Simulation summary

Calculations on Ni4GeS4Se (space group R3m) with PET-OMat-S (machine-learned potential) (remark: without LO-TO splitting) yield a maximum zone-center phonon frequency (no LO-TO splitting) of 261 cm⁻¹.
With PET-MAD-S 1.6 (machine-learned potential), we obtain for ordered In0.75Ga0.25Sb (space group P4/mmm) a volume of 27.0 Å³ per atom.
With HSE06, we obtain for HfN (space group P6_3/mmc) (under uniaxial strain of -0.75% in the [0001] direction) a volume of 11.5 Å³ per atom. Measurements on unstrained HfN (Fm-3m) find a volume of 11.53 Å³/atom (diffraction).
Calculations on Cu8Ge (space group I4/mmm) (under an applied pressure of 5 GPa) with r2SCAN yield a lattice parameter a of 7.538 Å, a c of 3.647 Å, a density ρ of 9.310 g cm⁻³, a mean NN distance of 2.496 Å, a minimum first-shell coordination distance d_min of Ge of 2.528 Å and a distance from Ge to its farthest first-shell neighbor of 2.557 Å.
With revM06, we obtain for SnPb2STe2 (space group Imm2) a computed electronic band gap of 1.73 eV.
Calculations on Nb2TaAl (space group P4/mmm) with HSE06 yield a computed electronic band gap of 0.00 eV.
With AM05, we obtain for Ag2CuSiO4 (space group I-4) a ΔE_f of -1.10 eV per atom.
With r2SCAN+D4, we obtain for C16H15 (space group P-1) (remark: doubtful: the cell isn't fully relaxed) an average electron effective mass of 1.93 m₀.
Calculations on LiTlTiF6 (space group P312) (-1.5% biaxial strain parallel to (0001)) with DD-r2SCANH yield a computed electronic band gap of 7.37 eV.
With PBEsol, we obtain for PdGe2 (space group C2/m) a ΔE_f of -0.26 eV per atom.
With RPA@r2SCAN, we obtain for LaNi2In (space group Pmma) a ΔE_f of -0.39 eV per atom.
With r2SCAN+D3(BJ), we obtain for ScBiSb2S3Te3 (space group Pm) a volume of 28.7 Å³ per atom.
With WC, we obtain for Ta4Hf5 (space group P-3m1) a computed electronic band gap of 0.00 eV.
Calculations on Ag3AsSe3 (space group R3c) (+1.5% biaxial strain parallel to (0001)) with PBEsol yield a volume of 22.4 Å³ per atom. Measurements on unstrained Ag3AsSe3 (R3c) find a volume of 23.06 Å³/atom (diffraction).
Calculations on Ir3RuO8 (space group Immm) with r2SCAN+rVV10 yield a ΔE_f of -1.05 eV per atom.
Calculations on TiRuCN (space group R3m) with PBEsol yield a volume of 9.9 Å³ per atom.
Calculations on ordered CoS0.25Se0.5Te0.25 (space group C222) with r2SCAN yield a computed electronic band gap of 0.00 eV.
Calculations on Ru5Pt2Si2Ge2 (space group P3m1) (under an applied pressure of 10 GPa) with r2SCAN yield a volume of 14.2 Å³ per atom.
With PBEsol+U, we obtain for Gd2CN2O2 (space group P-3m1) (+0.75% biaxial strain in the (0001) plane) a net magnetization of 2.00 Bohr magnetons per atom.
With vdW-DF2, we obtain for Ba6NiAu (space group P-31c) a density of electronic states g(E) within roughly 0.4 eV on either side of the Fermi level of 0.716 states/eV per atom.
With r2SCAN+rVV10, we obtain for Sr2Ag2PSb (space group P-6m2) (remark: doubtful: it includes the strain energy of another functional's geometry) a ΔE_f of -0.84 eV per atom.
With r2SCAN, we obtain for Fr2KScCl6 (space group Fm-3m) (remark: doubtful) an average electron effective mass of 2.69 m₀.
Calculations on C18H10Cl2O2S2 (space group P-1) (under an applied pressure of 2 GPa) with r2SCAN+D4 yield a volume of 9.9 Å³ per atom. When C18H10Cl2O2S2 (P-1) at ambient pressure is measured, the volume is 11.20 Å³/atom (130 K, diffraction).
With r2SCAN+SOC, we obtain for Ti2TaC (space group P6_3/mmc) (under an applied pressure of 15 GPa) a volume of 13.3 Å³ per atom.
Calculations on Hf5NbCo4 (space group P4/mmm) with HSE06 yield a computed electronic band gap of 0.00 eV.
Calculations on InGa5AsSb5 (space group P3m1) with PET-MAD-S 1.6 (machine-learned potential) yield a volume of 28.8 Å³ per atom.
With r2SCAN, we obtain for Ga5Al2N7 (space group Imm2) (Imm2 order with 43% unlike pairs) an energy relative to the Imm2 ordering with 29% unlike pairs of -1.444 meV/atom.
With PBEsol, we obtain for GdCr2Ge2 (space group I4/mmm) (constrained to the NpCr2Ge2 lattice) a net magnetization of 1.40 Bohr magnetons per atom.
With HSE06, we obtain for FeCo2Ir2ZnGa2 (space group Fmm2) (remark: doubtful: it includes the strain energy of another functional's geometry) an energy relative to the ordered P4mm structure of -25.22 meV/atom.
Calculations on Sr4Sb2S (space group I4/mmm) with vdW-DF2 yield a VRH shear modulus G of 14.78 GPa, an isotropic Young's modulus in the Voigt–Reuss–Hill (VRH) scheme of 38.36 GPa, a Poisson's ratio (Voigt–Reuss–Hill average) of 0.297, an aggregate compressional wave velocity V_P of 3.675 km/s and a v_t (polycrystal) of 1.974 km/s.
With optB88-vdW, we obtain for Cd4MgHgSe4Te2 (space group Pmm2) (under an applied pressure of 4.5 GPa) (remark: doubtful: the cell isn't fully relaxed) a volume of 29.2 Å³ per atom.
With PET-OMat-S (machine-learned potential), we obtain for Co2PtNiSi4 (space group Amm2) a VRH shear modulus G of 71.51 GPa, an isotropic Young's modulus in the Voigt–Reuss–Hill (VRH) scheme of 190.5 GPa, a Poisson's ratio (Voigt–Reuss–Hill average) of 0.332, an aggregate compressional wave velocity V_P of 5.892 km/s, a v_t (polycrystal) of 2.955 km/s and a Debye temperature derived from elastic moduli of 427.9 K.